DFT results

first-order quasi-harmonic phonons in HSE06 (with r2SCAN's k-mesh correction) predicts that CaFe2O4-type SrIn2O4 has a V(300 K) from first-order QHA with HSE06 of 13.39 Å³ per atom, an absolute ratio of negative- to positive-Grüneisen mode contributions to thermal expansion at 300 K (HSE06) of 0.00 %, a coefficient of thermal expansion αa at 300 K calculated with the HSE06 hybrid functional of 12.7 10⁻⁶/K, a HSE06 αb at 300 K of 8.4 10⁻⁶/K, a HSE06 αc at 300 K of 7.8 10⁻⁶/K and a CLTE in the direction of lowest expansion (HSE06, 300 K) of 7.8 10⁻⁶/K. Measurements on it find a volume of 13.10 Å³/atom (diffraction).
r2SCAN gives Ta1 Zn2 (P63/mmc) a ρ of 11.86 g/cc, a decomposition energy (negative if stable) of -33 meV per atom, an E_coh of 3.79 eV atom⁻¹ and a Fermi-level density of states of 0.32 per eV per atom.
Boltzmann equation in r2SCAN, with S's mass set to 79.3 gives ZnGaAsS (R3m) (temperature: 300, mass of: S, mass: 79.3) a κl,avg (300 K, BTE, r2SCAN, mass of one element modified) of 16.54 W/m·K, a largest eigenvalue of κ_lat (r2SCAN, phonon BTE, T = 300 K, one element's mass altered) of 16.76 W/m·K, a smallest principal component of the lattice thermal conductivity tensor at 300 K from the Boltzmann transport equation with r²SCAN and a modified mass for one element of 16.09 W/m·K, a κL,max/κL,min at 300 K (r²SCAN, BTE, mass of one element modified) of 1.04, a r2SCAN BTE isotope-pure κph at T = 300 K, averaged over directions, with one element assigned a different mass of 16.93 W/m·K and a mean relative phonon linewidth at 300 K (BTE, r2SCAN, one element's mass changed) of 0.92 %.
r2SCAN+D4 predicts that As2 Se3 (R-3m) has a modulus of elasticity in shear of 24 GPa and a modulus of elasticity of 60 GPa. In the lab, As2 Se3 (amorphous) shows a shear modulus of 8 GPa. In the lab, As2 Se3 (amorphous, glass) shows a Young's modulus of 18.3 GPa.
r2SCAN gives Ca1 Ge1 O3 (I41/a) a volume per atom of 12.1 Å³ per atom. As measured, Ca1 Ge1 O3 (Pnma) has a volume of 10.32 Å³/atom (diffraction).
r2SCAN+rVV10 predicts that Ca2 Pd3 (Immm) has a B0 of 83 GPa.
r2SCAN gives the (310) surface of ZrTa3N4 (Pm-3m) (remark: perhaps lowered by a distortion) a surface formation energy of 1.61 J m⁻².
r2SCAN predicts that the (120) surface plane of N2 Pb3 Sr7 (Pmna) has a work function of 2.79 eV.
Ziman's formula (on r2SCAN's electron-phonon coupling, with PBEsol's spin-orbit correction) gives O12 Sr3 Ta4 (Im-3) a d ln ρe-ph/dT at T = 300 K (r2SCAN, SOC-corrected where applicable) of 0.491 % per K.
r2SCAN predicts that Mn2 Se4 Tl1 (P2/m) has a modulus of elasticity in shear of 16 GPa and a modulus of elasticity of 41 GPa.
linear response in r2SCAN predicts that Ir3 Sm3 Zn1 (Cmcm) has an electron-phonon coupling strength of 0.70.
r2SCAN+D4 gives Cl2 N1 Tb2 (P-3m1) a volume per atom of 20.8 Å³ per atom.